First-principles data

Calculations on Mo₂Ru₃ [P3̄m1] (at 10 GPa) with rSCAN yield a computed electronic band gap of 0.00 eV.
Calculations on zinc-blende InP [F4̄3m] with HSE06 yield a computed electronic band gap of 1.21 eV. In experiments on it, the band gap is 1.34 eV (zinc blende, 300 K).
Calculations on RbCuTiN₂ [P4̄m2] with HSEsol yield a computed electronic band gap of 1.85 eV.
Calculations on ordered Na₀.₅Li₀.₅Ta₀.₅Nb₀.₅O₃ [R3] with HSE06 yield a computed electronic band gap of 4.60 eV.
With GLLB-SC, we obtain for ordered Sn₀.₂₅Si₀.₇₅O₂ [C2/m] (+1% biaxial strain in the (010) plane) a computed electronic band gap of 5.86 eV.
Calculations on NaCl-type SnSb (+1% uniaxial strain along [001], other dimensions held) with r2SCAN yield a computed electronic band gap of 0.00 eV. Experiment gives unstrained SnSb (alloy, R-3m) a band gap of 0 eV (metallic, no gap).
Calculations on BN [Fmm2] (+1% uniaxial strain along [010]) with rev-vdW-DF2 yield a computed electronic band gap of 3.41 eV. In experiments on unstrained BN (hexagonal, P63/mmc), the band gap is 6.4 eV (approximate).
Calculations on TiWAl4 [Amm2] with PW91 yield a computed electronic band gap of 0.00 eV.
With PBE+rVV10L, we obtain for MoTaS₂Te₂ [P6̄m2] a computed electronic band gap of 0.00 eV.
Calculations on β-quartz SiO₂ with HSE06@PBE yield a computed electronic band gap of 7.53 eV. Measurements on SiO2 (amorphous, fused silica) find a band gap of 9.0 eV (298 K).
Calculations on HfTiCu2Ge2 [Cmcm] with revPBE yield a computed electronic band gap of 0.00 eV.
With LDA, we obtain for Ti₄CN₃ [C2/m] a computed electronic band gap of 0.00 eV.
Calculations on ZnSnO3 [R32] (at 7.5 GPa) with PBEsol yield a computed electronic band gap of 1.25 eV. Measurements on ZnSnO3 (phase not stated) find a band gap of 3.5 eV (1e+20 carriers per cm³).
With LDA, we obtain for ordered Cd₀.₅Hg₀.₅Te [R3m] (+4.5% uniaxial strain along [0001]) a computed electronic band gap of 0.00 eV.
Calculations on GeSb2Te4 [R-3m] (-1% uniaxial strain along [1-100]) with r²SCAN+rVV10 yield a computed electronic band gap of 0.00 eV.
With AM05, we obtain for CoNi3Al4 [R3] a computed electronic band gap of 0.00 eV.
Calculations on ordered MgSn₀.₅Si₀.₅As₂ [I4̄] with PBE0 yield a computed electronic band gap of 2.51 eV.
With LDA, we obtain for SbVCl4I4 [Pmmm] (+4.5% shear strain between [100] and [001]) a computed electronic band gap of 0.00 eV.
Calculations on ordered Cd₀.₆Zn₀.₄Se₀.₈Te₀.₂ [Cm] with PBE yield a computed electronic band gap of 0.58 eV.
Calculations on ordered Ba₀.₅Sr₀.₅Cd₂As₂ [P3̄m1] (at 1 GPa) with PBE0@PBE yield a computed electronic band gap of 1.47 eV.
Calculations on MgCu₃S₂Se₂ [P3m1] with LDA yield a computed electronic band gap of 0.00 eV.
Calculations on PbTiO₃ [Amm2] (on the lattice of BaTiO3) with PBE yield a computed electronic band gap of 2.36 eV.
With revPBE, we obtain for HfO2 [P3121] a computed electronic band gap of 4.75 eV. In experiments on HfO2 (monoclinic, P21/c), the band gap is 5.7 eV.
Calculations on Li2SrSnS4 [I-42m] (at 2 GPa) with optB88-vdW yield a computed electronic band gap of 2.38 eV. As measured, Li2SrSnS4 (tetragonal, I-42m) at ambient pressure has a band gap of 3.1 eV.
With HSE06, we obtain for Bi₂S₃ [Pnma] a computed electronic band gap of 1.80 eV. Experiment gives it a band gap of 1.3 eV (orthorhombic).
Calculations on YLuO₃ [P3m1] with AM05 yield a computed electronic band gap of 4.39 eV.
Calculations on PbIn₂ZrO₆ [R32] (at 1.5 GPa) with PBEsol yield a computed electronic band gap of 1.82 eV.
With PBEsol, we obtain for a sheet of GeBiSbTe₄ a computed electronic band gap of 0.25 eV.
Calculations on YGaAlN₃ [Cm] (Cm order with 29% unlike pairs) with r²SCAN0 yield a computed electronic band gap of 4.67 eV.
With LDA, we obtain for ordered Ga₀.₅Al₀.₅P₀.₅Sb₀.₅ [Pmm2] (-2% biaxial strain in the (010) plane) a computed electronic band gap of 0.35 eV.
Calculations on HfP₂S₆ [Fdd2] (-0.5% biaxial strain in the (001) plane) with PBE yield a computed electronic band gap of 2.33 eV.
With PBEsol, we obtain for InBAsSb [R3m] (at 1 GPa) a computed electronic band gap of 0.00 eV.